Calculated properties

Q: What does r²SCAN give for BaZnSbTe4 (Pm)?
A: The energy of formation is -0.78 eV/atom.

Task: estimate the r²SCAN result for NiCa6NaGe2O12 (No. 155).
Answer: volume 11.8 Å³/atom

Q: What does r²SCAN+U+rVV10 give for MoTa2O7 (No. 14)?
A: The energy of formation is -2.83 eV/atom.

Q: What does r²SCAN+rVV10, harmonic give for stannic sulfide (SnS2) (No. 194)?
A: The lowest optical phonon at Γ (negative if imaginary) by r2SCAN is -116 cm⁻¹, the highest phonon at Γ without the LO shift by r2SCAN is 371 cm⁻¹, the lowest phonon among the waves that double the cell (negative if imaginary) by r2SCAN is -103 cm⁻¹, the most imaginary phonon (negative, or 0 if there is none) by r2SCAN is -116 cm⁻¹ and the top of the phonon spectrum by r2SCAN is 371 cm⁻¹.
When SnS2 (P-3m1) is measured, the highest zone-centre phonon is 339 cm⁻¹ (single crystal, room-temperature far-infrared reflectivity).